Computed values

When a neutral Sc vacancy in ScAgO2 in P63/mmc (32-atom cell) is calculated with HSEsol, the calculated width of the largest electronic gap close to E$_{F}$ is 2.262 eV, the calculated gap between the highest occupied and lowest unoccupied levels is 0.000 eV, the total spin magnetic moment of the cell is 3 μ_B and the largest local spin magnetic moment μ$_{spin}$ is 0.413 μ_B. When undoped ScAgO2 (R-3m) is measured, the optical gap is 3.8 eV (powder, diffuse reflectance).
When the (010) surface of SnSiO$_{4}$ in Cmmm (slab thickness = 6.5 Å) is calculated with HSE06@PBE, the calculated electronic band gap is 3.18 eV.
We ran GGA-PBEsol on the neutral V$_{W}$ defect in TiWAs$_{2}$ in Imm2 (biaxially strained by +1% in the (010) plane (tetragonal {100}), cell of 36 atoms, relative to the elemental phases) and found that its E$_{f}$ is 1.46 eV.
When Hg$_{3}$Mg$_{3}$Se$_{5}$S in P31m is calculated with GGA-PBEsol, the electron effective mass is 0.05 m0.
When NaTaO3 in R-3 is calculated with r2SCAN meta-GGA, the static dielectric constant ε$_{0}$ is 11.9. In the lab, NaTaO3 (Pnma) shows a static permittivity of 113.8 (polycrystal, microwave measurement at 3.52 GHz).
We ran GGA-PBE on As substituting for C (site 2 of 3) in 6H-SiC in P63mc (16.7% As) and found that its calculated gap between the highest occupied and lowest unoccupied levels is 0.000 eV.
When Hf$_{4}$Sn$_{2}$SiGeO$_{16}$ in P-4m2 is calculated with r2SCAN meta-GGA, the electron effective mass is 0.50 m0.
We ran GGA-PBE on a thin (10-10)-oriented layer of Ru (about 9 Å thick, with cobalt in place of the outermost ruthenium) and found that its magnetic moment is 0.49 μ_B/atom.